## Sr2AgSb (Fm-3m)
r2SCAN+rVV10 results
atomic volume: 30.6 A^3/atom

## aluminum sulfide (#9)
r2SCAN+rVV10 results
atomic volume: 21.4 A^3/atom

## MoZnGa₂ (#139)
OFR2 results
atomic volume: 14.4 A^3/atom

## Sr2Se7O16 (P1)
r2SCAN results
atomic volume: 17.2 A^3/atom

## CsPrMgS₃ (#63)
r2SCAN+rVV10 results
atomic volume: 29.9 A^3/atom

## Zr₄AlC₄O (#87)
r2SCAN results
atomic volume: 12.4 A^3/atom

## Tl₂PbCr₂O₈ (#166)
r2SCAN+rVV10 results
atomic volume: 15.5 A^3/atom

## V₆GeAs (#200)
r2SCAN+rVV10 results
atomic volume: 13.1 A^3/atom

## LiTiOF (#7)
r2SCAN results
atomic volume: 9.7 A^3/atom

## spinel LiNi₂O₄
r2SCAN results
atomic volume: 9.2 A^3/atom

## MgMnNi₄SnGe (#216)
r2SCAN results
atomic volume: 13.1 A^3/atom

## NiWN₂ (#194)
r2SCAN results
atomic volume: 9.5 A^3/atom

## Li₄Al₃Ti₃Nb₅O₂₅ (#8), no spin
r2SCAN results
atomic volume: 11.6 A^3/atom

## SrRh₂Sb₂ (#129)
r2SCAN results
atomic volume: 22.1 A^3/atom

## K₂Hf₃O₆(O₂) (#11)
HSE06 results
atomic volume: 14.9 A^3/atom

## RaNiO₃ (#194)
r2SCAN results
atomic volume: 13.2 A^3/atom

## NaZnSb (Pbca)
r2SCAN results
atomic volume: 23.0 A^3/atom
experimental value: NaZnSb (P4/nmm): volume = 24.61 Å³/atom (diffraction)

## IrSn (P-62m)
r2SCAN results
atomic volume: 19.9 A^3/atom
experimental value: IrSn (P63/mmc): volume = 19.05 Å³/atom (diffraction)

## Ti6ZnAl2 (I4/mmm), no spin
r2SCAN+rVV10 results
atomic volume: 16.2 A^3/atom

## TiAuTl (#216)
r2SCAN results
atomic volume: 21.4 A^3/atom

## NaCl-type neodymium nitride
r2SCAN results
atomic volume: 17.1 A^3/atom
experimental value: volume = 17.18 Å³/atom (diffraction)

## NaLi₃Cu₂Sn₂ (#115)
r2SCAN results
atomic volume: 16.5 A^3/atom

## Y₃Sn₂SbTe₈ (#12)
r2SCAN+rVV10 results
atomic volume: 34.5 A^3/atom

## perovskite cadmium metastannate
r2SCAN results
atomic volume: 12.1 A^3/atom

## CdTi₂O₅ (#63)
r2SCAN results
atomic volume: 12.4 A^3/atom

## Tl2Sb2O(PO4)2 (P21/c)
PBEsol results
atomic volume: 17.7 A^3/atom

## CaSiTeO₆ (#188)
r2SCAN results
atomic volume: 11.9 A^3/atom

## Cu₄Al₄Si₇P₁₂Se₄ (#81)
HSE06 results
atomic volume: 19.4 A^3/atom

## Bi₂GeSe₄ (#8)
r2SCAN+D4 results
atomic volume: 27.5 A^3/atom

## PbSn₂O₅ (#55)
r2SCAN results
atomic volume: 14.2 A^3/atom

## LiPd₂Cu₂ (#166)
r2SCAN results
atomic volume: 12.8 A^3/atom

## Bi2Te (P-3m1)
r2SCAN+D4 results
atomic volume: 35.4 A^3/atom